α-sodium ferrite / HSE06, on the structure from r2SCAN+U / ε_∞ (HSE06): 4.09
LiBSe2 (I-42d, #122) / HSE06, on the structure from r2SCAN+rVV10 / ε_∞ (HSE06): 5.69
BaLaGaO4 (P212121, #19) / HSE06, on the structure from r2SCAN / ε_∞ (HSE06): 3.84
Sc2(SeO3)2(SeO4) (P21/c) / HSE06, on the structure from r2SCANh / ε_∞ (HSE06): 3.07
RbFeTi3O8 (Cm, #8) / HSE06, on the structure from r2SCAN+U / ε_∞ (HSE06): 4.84
YF3 (yttrium fluoride) (Pm-3m, #221) / HSE06, on the structure from r2SCAN / ε_∞ (HSE06): 1.83; vs experiment: YF3 (Pnma): electronic permittivity = 2.397 (along b, 295 K, polarized infrared reflectance)
In2S5 (C2/m, #12) / HSE06, on the structure from r2SCAN+rVV10 / ε_∞ (HSE06): 7.71
Na5Mg3Sb2O10 (P1, #1) / HSE06, on the structure from r2SCAN+U / ε_∞ (HSE06): 3.23
BaZr6O13 (P-1, #2) / HSE06, on the structure from r2SCANh / ε_∞ (HSE06): 4.01
ZrSiO4 (I41/amd) / HSE06, on the structure from r2SCAN / ε_∞ (HSE06): 3.69; vs experiment: electronic permittivity = 3.84 (zircon, above 10^12 Hz)
MgCd2ZnTe4 (I-4, #82) / HSE06, on the structure from r2SCAN / ε_∞ (HSE06): 6.53
ilmenite-type ZnTiO3 (R-3) / HSE06, on the structure from r2SCANh / ε_∞ (HSE06): 4.75
B6As (R-3m) / HSE06, on the structure from r2SCAN+rVV10 / ε_∞ (HSE06): 7.13
thortveitite-type cadmium pyroarsenate / HSE06, on the structure from r2SCANh / ε_∞ (HSE06): 3.20
BGO (bismuth germanate) / HSE06, on the structure from r2SCANh / ε_∞ (HSE06): 3.96; vs experiment: electronic permittivity = 4.335 (cubic eulytite, single crystal, 300 K, IR reflectivity)
NaLaMgWO6 (C2/m) / HSE06, on the structure from r2SCAN / ε_∞ (HSE06): 3.88
cubic scandia (Ia-3, #206) / HSE06, on the structure from r2SCAN / ε_∞ (HSE06): 3.91; vs experiment: electronic permittivity = 4 (from n squared)
CaV3O8 (P21/m, #11) / HSE06, on the structure from r2SCAN+U / ε_∞ (HSE06): 10.30
Ba3Ti2O7 (I4/mmm, #139) / HSE06, on the structure from r2SCANh / ε_∞ (HSE06): 4.68
MgSb2Te4 (R-3m) / HSE06, on the structure from r2SCAN+rVV10 / ε_∞ (HSE06): 16.90
GaAlSb2 (R3m) / HSE06, on the structure from r2SCAN+rVV10 / ε_∞ (HSE06): 11.74
sulvanite-type copper tantalum selenide / HSE06, on the structure from r2SCAN+rVV10 / ε_∞ (HSE06): 6.15
GaAl2N3 (Cm) / HSE06, on the structure from r2SCAN / ε_∞ (HSE06): 4.45
Ba2AuScO4 (P4/mmm, #123) / HSE06, on the structure from r2SCAN / ε_∞ (HSE06): 4.20